Computed values

orthorhombic terbium metaborate [No. 60]; DFT-r2SCAN; mean atomic volume: 9.8 Å³ per atom; vs measured: TbB3O6 (C2/c): volume = 9.72 Å³/atom (293 K, diffraction)
Y4CuTe3 [Cmmm]; DFT-HSE06; mean atomic volume: 27.9 Å³ per atom
zircon-type calcium chromate(VI); DFT-HSE06; mean atomic volume: 13.7 Å³ per atom; vs measured: volume = 13.89 Å³/atom (diffraction)
cubic Ag2 Cd1 Th1 [No. 225]; DFT-r2SCAN; mean atomic volume: 22.5 Å³ per atom
trigonal Cl4 I3 Nb3 Te1 [No. 156]; rev-vdW-DF2; mean atomic volume: 27.7 Å³ per atom
tetragonal Cd2 S4 Si1 [No. 121]; r2SCAN+rVV10; mean atomic volume: 24.2 Å³ per atom
cubic C1 F32 Ge7 [No. 217]; optB86b-vdW; mean atomic volume: 15.9 Å³ per atom
trigonal Ca7 O48 Ru16 Ti1 [No. 157]; DFT-r2SCAN; mean atomic volume: 12.4 Å³ per atom
triclinic In1 Mn4 O24 Sb4 Sr7 [No. 1]; DFT-HSE06; mean atomic volume: 12.5 Å³ per atom
CdI2-type hafnium(IV) sulfide; vdW-DF3-opt2; mean atomic volume: 21.9 Å³ per atom
cubic Cu1 Rh31 [No. 221], nonmagnetic calculation; DFT-r2SCAN; mean atomic volume: 13.7 Å³ per atom
orthorhombic Cu1 La1 Se3 Sr1 [No. 62]; DFT-r2SCAN; mean atomic volume: 26.6 Å³ per atom